| compound | space group | case | functional | mean atomic volume [Å³ per atom] | lab value |
|---|---|---|---|---|---|
| Fe₄Co₂PtNi | Amm2 | -1.2% uniaxial strain along [100] | DFT (PBEsol) | 11.5 | - |
| NaNbSe₂ | P6₃/mmc | - | DFT (PBEsol) | 20.0 | volume 20.10 Å³/atom (diffraction) |
| CaPbHf2O6 | P4/mmm | - | SevenNet-0+D3(BJ) (machine-learned potential) | 13.9 | - |
| HgB₂ZrO₆ | R-3 | - | MACE-MPA-0 (machine-learned potential) | 11.9 | - |
| SnGeTe2 | Cm | - | DFT (r2SCAN) | 30.2 | - |
| beta-Si₃N₄ | P6₃/m | -0.75% biaxial strain in the (0001) plane | PBE+D3 | 10.4 | unstrained Si3N4 (P63/m): volume 10.39 Å³/atom (150 K, diffraction) |
| AlB₅N₆ | Amm2 | at 2 GPa | GFN1-xTB (tight binding) | 9.5 | - |
| CoAgCu | P3m1 | - | optB88-vdW | 13.7 | - |